Calculated properties

Compound, Symmetry, System, Theory, Remark, Result, experiment
rhombohedral Sc₂MgS₄, "R-3m, rhombohedral", -, rev-vdW-DF2, -, calculated smallest direct gap 2.300 eV, "Sc2MgS4 (Fd-3m): band gap 3.0 eV (powder, 300 K, optical)"
hexagonal In₄AuNi₇, "P-6m2, hexagonal", -, r2SCAN, -, volume 14 Å³ per atom, -
hexagonal PbNaSb, "P6₃mc, hexagonal", -, RPA@r2SCAN, -, energy of formation -0.3 eV per atom, -
In2STe2, P2/m, -, r2SCAN+D3(BJ), -, density 6.075 g/cm³; mean distance to the nearest neighbour 2.732 Å; lattice constant a 7.075 Å; lattice constant b 4.109 Å; lattice constant c 9.929 Å; β of the conventional cell 101.7 °, -
Fe2GaC, P-6m2, -3% biaxial strain in the (10-10) plane, r2SCAN, -, net moment 0.0 μB per atom, -
tetragonal Nb₆Co, "I4/mmm, tetragonal", +0.75% uniaxial deformation along [001], GFN1-xTB (tight binding), -, volume 17 Å³ per atom, -
monoclinic V₂NiMnO₇, "C2, monoclinic", -1.5% uniaxial deformation along [001], HSE06, not the ground state; doubtful: it relaxed to a cell whose proportions differ from the given one's by over 8%, net moment 0.6 μB per atom, -
tetragonal PtIrNi₆, "P4/mmm, tetragonal", cell parameters taken from Rh₆IrPt, TM, -, density of states within about 0.2 eV of the Fermi level 1.433 states/eV per atom; spin polarisation near the Fermi level -68.18 %; largest spin moment on one atom 0.962 μB, -